Simulation summary

Calculations on a mercury-for-gold substitution (Hg_{Au}) in V2MoAu in P4/mmm, tetragonal (substituted fraction x = 1/8) with DFT-r2SCAN yield a N(E) within ~0.4 eV of E_F of 1.030 states/eV per atom.

With GFN1-xTB (tight binding), we obtain for a neutral Si interstitial in Si6C in R3m (42-atom cell) a N(E) within ~0.4 eV of E_F of 0.137 states/eV per atom.

With DFT-HSE06, we obtain for a neutral carbon monovacancy (VC) (next to 6 Hf) in ordered Hf1.5Zr0.5CN in R3m, rhombohedral (vs. pure elements, 32 atoms/cell) (remark: doubtful: it includes the strain energy of another functional's geometry) a formation energy E_f of 2.32 eV.

Calculations on the (110) facet of Co4PtNi in Pmm2, orthorhombic (6.2 Å thick) with EAM (force field) yield a γ_surf of 2.14 J/m^2.

Calculations on SbP3S6 in Pmc21 with PET-OMAD-S (machine-learned potential) (remark: doubtful: it includes the strain energy of another functional's geometry) yield a formation enthalpy of -0.12 eV atom⁻¹.

Calculations on the (110) facet of IrPt8 in I4/mmm, tetragonal (17.6 Å thick) with vdW-DF2 (remark: doubtful: it includes the strain energy of another functional's geometry) yield a γ_surf of 1.33 J/m^2.

With DFT-r2SCAN, we obtain for a niobium-for-silicon substitution (NbSi) in Co2HfSi2 in I4/mmm, tetragonal (substituted fraction x = 1/10) a ΔE_sub of 3.88 eV.

Calculations on SrCa2Pd2 in P4/mbm, tetragonal with MACE-MPA-0 (machine-learned potential) yield a Hill shear modulus of 17.57 GPa, a polycrystalline Young's modulus (Hill) of 45.18 GPa, a C11 of 59.50 GPa, a C12 of 24.72 GPa, a C13 of 25.75 GPa and a C33 of 46.57 GPa.

With DFT-PBEsol, we obtain for the (110) surface of HoPO4 in I41/amd (4.9 Å film) a γ_surf of 0.74 J/m^2.

With DFT-r2SCAN, we obtain for SrLaAgSTe2 in Cmcm, orthorhombic a formation enthalpy of -1.63 eV atom⁻¹.

Calculations on a neutral tellurium interstitial (Te_{i}) in ordered W0.25Mo0.75S1.75Te0.25 in Pm, monoclinic (vs. pure elements, 24 atoms/cell) with r²SCAN+D3(BJ)-ATM (remark: doubtful: the cells may differ in a second way, such as a distortion that only some of them made, so their differences needn't come from the stated change) yield a formation energy E_f of 2.83 eV.

With rev-vdW-DF2, we obtain for P substituting for C (site 1 of 2) in ZrTi5C6 in C2/m (1 in 18) a N(E) within ~0.4 eV of E_F of 0.189 states/eV per atom.

Calculations on a selenium-for-zinc substitution (SeZn) in chalcopyrite zinc tin arsenide in I-42d, tetragonal (substituted fraction x = 1/10) with DFT (LDA) yield a computed largest E_g near the Fermi energy of 0.289 eV and a computed E_gap (HOMO-LUMO) of 0.289 eV. Measurements on undoped ZnSnAs2 (I-42d) find a band gap of 0.65 eV.

Calculations on a neutral H interstitial in YbP in Fm-3m (32-atom cell) with DFT-r2SCAN (remark: doubtful) yield a N(E) within ~0.4 eV of E_F of 4.831 states/eV per atom.

With DFT-PBEsol, we obtain for the (10-10) facet of hexagonal ScRuSi (11.9 Å thick) a γ_surf of 2.40 J/m^2.

With SCAN+rVV10, we obtain for a sheet of yttrium iodide in R-3, rhombohedral (1-layer-thick film) an ionization potential of 6.83 eV.

With r²SCAN+SOC, we obtain for the (11-20) surface of SrYPt2P2 in P-3m1 (4.1 Å film) a N(E) within ~0.2 eV of E_F of 0.353 states/eV per atom.

Calculations on the (100) facet of Mn3Fe4 in C2/m, monoclinic (8.0 Å thick) with HISS (remark: doubtful: it includes the strain energy of another functional's geometry) yield a γ_surf of 0.70 J/m^2.

Calculations on Y2ScGa9 in P4/mmm, tetragonal with PBEsol+SOC yield a N(E) within ~0.4 eV of E_F of 0.374 states/eV per atom.

Calculations on a gold-for-ruthenium substitution (AuRu) in RuSn2 in I4/mcm, tetragonal (substituted fraction x = 1/8) with mBEEF (remark: doubtful: it includes the strain energy of another functional's geometry) yield a ΔE_sub of -0.12 eV.

With DFT-HSE06, we obtain for the (100) facet of Pd5Au2Zn2 in C2/m, monoclinic (11.2 Å thick) a WF of 4.69 eV.

Calculations on BaBiSbO4 in C2/m, monoclinic with MACE-MPA-0+D3(BJ) (machine-learned potential) yield a Hill shear modulus of 12.42 GPa, a polycrystalline Young's modulus (Hill) of 31.99 GPa, a maximum phonon frequency at Γ (simulation cell) of 680.5 cm^-1, an alloy formation enthalpy from the C2/m parent compounds BaBi2O4 and BaSb2O4 of -7.833 meV atom⁻¹ and a VRH Poisson's ratio of 0.288.

Calculations on the (10-10) facet of tantalum hemicarbide in P-31m, trigonal (12.4 Å thick) with DFT-PBEsol yield a WF of 3.59 eV.

With DFT-r2SCAN, we obtain for the (001) surface of VAu3 in P4/nmm (13.3 Å film) a N(E) within ~0.2 eV of E_F of 0.696 states/eV per atom.